First-principles data

hexagonal InTaSe4 (P-6m2, hexagonal), at 1 GPa | r²SCAN+D3(BJ) | average DOS within approximately ±0.2 eV of the Fermi level: 0.752 states/eV per atom
ReMoO6, 2D sheet | PBEsol (remark: doubtful) | E_vac − E_F: 5.99 eV
SiO2 (Pccn), +0.8% biaxial strain in the (100) plane | non-SCC DFTB (tight binding) | average volume per atom: 13.1 Å^3/atom; vs lab value: unstrained SiO2 (P3221): volume = 12.55 Å³/atom (diffraction)
tetragonal Mn6ZnGeC2 (P4/mmm, tetragonal), +6.75% shear strain between [100] and [001] | PBE | net magnetic moment μ: 0.85 μ_B/atom
monoclinic TaVSe5 (Pm, monoclinic) | TPSS (remark: doubtful: it includes the strain energy of another functional's geometry) | enthalpy of formation: -0.40 eV/atom
tetragonal Mn7PtPd6 (P4/mmm, tetragonal) | PBE | average DOS within approximately ±0.4 eV of the Fermi level: 0.483 states/eV per atom | spin polarization P close to the Fermi level: -30.63 % | maximum local spin moment: 3.924 μ_B
orthorhombic Fe2PtPd (Cmmm, orthorhombic), at 8 GPa | LDA | average DOS within approximately ±0.2 eV of the Fermi level: 0.652 states/eV per atom | Fermi-surface average of v_F: 4.308 10⁵ m/s | spin polarization P close to the Fermi level: -38.33 % | maximum local spin moment: 2.795 μ_B
trigonal ordered Ga0.125Al0.875N (P3m1, trigonal), at 3 GPa | PBE0@PBE | calculated minimum direct band gap: 5.483 eV
orthorhombic ordered NbS1.5Te0.5 (Pmn21, orthorhombic) | PBE+D3(BJ) | average volume per atom: 20.6 Å^3/atom
orthorhombic Y3In4AlN8 (C222, orthorhombic) | MACE-MPA-0+D3(BJ) (machine-learned potential) | average volume per atom: 12.9 Å^3/atom
monoclinic ordered Sn0.25Ge0.75Te (Pm, monoclinic), -1% biaxial strain in the (001) plane | rev-vdW-DF2 | longest Sn–neighbour distance in the first coordination sphere: 3.261 Å | strain component in the direction normal to (001): 0.256 %
trigonal YScInN3 (P3m1, trigonal), +4.5% shear strain between [11-20] and [1-100] | PBE0 | calculated minimum direct band gap: 3.722 eV